Computed values

Formula  Space group  Case  Method  Remark  Result  experiment
AuSbSSe  R3m, rhombohedral  at 1 GPa  DFT (PBEsol)  -  mean atomic volume 27.3 Å3/atom  -
GaBP2  P-4m2, tetragonal  -  PET-OMAD-S (machine-learned potential)  -  wavenumber of the lowest-lying optical phonon at the Brillouin zone centre (negative if imaginary) 158.1 1/cm  -
CsRbPb2Br6  P4/mmm, tetragonal  -  hybrid DFT (HSE06)  -  calculated smallest direct gap 2.443 eV  -
Pb2HfSnO6  P4/mmm, tetragonal  -  DFT (PBE)  -  me* 0.28 mₑ  -
Fe7Pt  Im-3m, cubic  -  DFT-LDA  -  magnetic moment 2.11 Bohr magnetons per atom  -
Ni2HfMnO6  R3  -  DFT (PBE)  not the ground state  calculated energy gap 0.00 eV  -
MoPt  P-6m2, hexagonal  (0001) plane strained biaxially by -2%  DFT (PBEsol)  -  unit-cell edge length a 2.724 Å; unit-cell parameter c 4.549 Å; density ρ 16.54 g/cm³; mean distance to the closest neighbouring atom 2.724 Å; d_min(Pt–first shell) 2.724 Å; distance from platinum to the furthest atom in its first coordination sphere 2.765 Å  unstrained MoPt (phase not stated): density = 15.7 g/cm³ (approximate)
CoFe  R-3m, rhombohedral  -  DFT (PBEsol)  -  mean atomic volume 10.7 Å3/atom  CoFe (Pm-3m): volume = 11.66 Å³/atom (diffraction)